intermetallic TiTaRe₃ (space group Fmm2) (at 5 GPa) was studied in PET-OMat-S (machine-learned potential), where its volume equals 15.4 Å³/atom.
intermetallic CoPdCu (space group Imm2) was studied in DFT-PBEsol, where its net magnetic moment equals 0.70 μB/atom.
Within PET-OMAD-S (machine-learned potential), ordered Hf₀.₅Zr₀.₅V₂ (space group Cm) (remark: without LO-TO splitting) is found to have a highest zone-center phonon frequency of 287 cm-1.
Zr₂TiCN₂ (space group P3m1) was studied in BLYP, where its density of states within about 0.2 eV of the Fermi level equals 0.338 states/eV per atom.
Within DFT (LDA), tungsten monophosphide (space group P6₃/mmc) is found to have a density of states within about 0.2 eV of the Fermi level of 0.808 states/eV per atom.
Within WC, TiC (space group P63/mmc) is found to have a calculated band gap of 0.00 eV.
BaSrCuAsO (space group P-1) was studied in SevenNet-0+D3(BJ) (machine-learned potential), where its formation energy equals -1.43 eV/atom.
When RbCaCO3F (P-62m) is measured, the volume is 15.51 Å³/atom (293 K, diffraction). RbCaCO₃F (space group P-6m2) was studied in SevenNet-0 (machine-learned potential), where its volume equals 15.7 Å³/atom.